First-principles data

GGA-PBE gives In₂ScN₃ (#164) a lowest optical-branch frequency at the BZ center (negative for an imaginary mode) of 102.0 cm⁻¹.

r²SCAN gives rock-salt yttrium monosulphide (#225) (ε_biax = -1.6% in the (001) plane) a resistivity–mean free path product in the basal plane of 9.699 10⁻¹⁶ Ω m², a c-axis resistivity scaling figure of merit (ρ_0λ) of 10.27 10⁻¹⁶ Ω m², a strain energy per atom of 9.505 meV per atom and a mean in-plane stress σ_∥ (positive = tensile) of -4.699 GPa.

DFT-LDA predicts that silver bismuth sulphide (AgBiS₂) (#166) has a calculated E_g (direct) of 1.074 eV.

PET-OMat-S+D3(BJ) (machine-learned potential) predicts that AlBP₂ (#115) has a mean κ_lat (T = 300 K) of 99.34 W m-1 K-1, a phonon thermal conductivity perpendicular to the c-axis at room temperature of 104.9 W m-1 K-1, a lattice thermal conductivity κ_L along c at room temperature of 88.20 W m-1 K-1 and a κ_l,avg (300 K, no isotope scattering) of 100.8 W m-1 K-1.

AM05 predicts that MAX-phase Zr₂InN (remark: doubtful: it includes the strain energy of another functional's geometry) has a heat of formation of -1.29 eV atom⁻¹.

GGA-PBE predicts that NbZn2 (Fd-3m) has a V/N of 15.1 A^3/atom. Experimentally, NbZn2 (P63/mmc) has a volume of 15.02 Å³/atom (diffraction).

GGA-PBEsol predicts that HfNiSi (#216) (2 GPa) has a lowest optical-branch frequency at the BZ center (negative for an imaginary mode) of 250.3 cm⁻¹, a mean κ_lat (T = 300 K) of 34.63 W m-1 K-1 and a κ_l,avg (300 K, no isotope scattering) of 35.20 W m-1 K-1.

PET-OMAD-S (machine-learned potential) predicts that InAl₂N₂Sb (#119) has a lowest optical-branch frequency at the BZ center (negative for an imaginary mode) of 90.49 cm⁻¹.

r²SCAN predicts that InGaBAs₃ (#44) has a heat of formation of -0.08 eV atom⁻¹.

GGA-PBE gives columbium (Nb) a density of states within about 0.2 eV of the Fermi energy of 1.499 states/eV per atom, a ⟨v_F⟩ of 5.679 10⁵ m/s, a direction-averaged ω_p of 9.363 eV and a direction-averaged resistivity scaling figure of merit (ρ_0λ) of 3.861 10⁻¹⁶ Ω m². Experimentally, it has a plasma energy of 7.91 eV (from infrared Drude fit, optical) and a product of resistivity and mean free path of 3.72 10⁻¹⁶ Ω m² (the material constant of Mayadas et al.).

PET-OMAD-S (machine-learned potential) gives ordered InP₀.₅Sb₀.₅ (#160) a bulk elastic modulus of 50 GPa.

GGA-PBEsol predicts that B3 beryllium monosulfide (12 GPa) has a mean κ_lat (T = 300 K) of 321.7 W m-1 K-1 and a κ_l,avg (300 K, no isotope scattering) of 387.2 W m-1 K-1.

GGA-PBEsol predicts that InBN₂ (#115) (ε_biax = -1% in the (110) plane) has a calculated electronic band gap of 0.80 eV.

vdW-DF-C09 gives TiCd (#129) a density of states within about 0.2 eV of the Fermi energy of 0.610 states/eV per atom and a ⟨v_F⟩ of 3.595 10⁵ m/s.

GGA-PBEsol gives wolfram (W) (under biaxial strain of +2% in the (111) plane, other dimensions fixed) a calculated electronic band gap of 0.00 eV. Experimentally, unstrained W (Im-3m) has a band gap of 0 eV (a metal, no gap).

GGA-PBE predicts that Ir₂B (#225) has a density of states within about 0.2 eV of the Fermi energy of 0.962 states/eV per atom and a ⟨v_F⟩ of 6.403 10⁵ m/s.